Measurements on PtMn3N (Pm-3m) at ambient pressure find a volume of 12.53 Å³/atom (diffraction). At the PBEsol level, rhombohedral PtMn3N (space group R-3m, no. 166) (external pressure of 8 GPa) shows an atomic volume of 10 Å3/atom.

At the r2SCAN+rVV10 level, rhombohedral MnCl3 (space group R3, no. 146) (remark: doubtful: the gap is so narrow that the bands may be inverted) shows an electron band mass of 3.55 m0.

At the PET-OMat-S+D3(BJ) (machine-learned potential) level, wurtzite SiC ((0001)-plane biaxial strain: +1%) shows a strain-induced change in total energy of 3.843 meV per atom and an average in-plane stress (tensile positive) of 5.832 GPa.

At the GLLB-SC level, orthorhombic Zn5Mg3O8 (space group Imm2, no. 44) ((010)-plane biaxial strain: +1.5%) shows a computed minimum direct energy gap of 3.659 eV.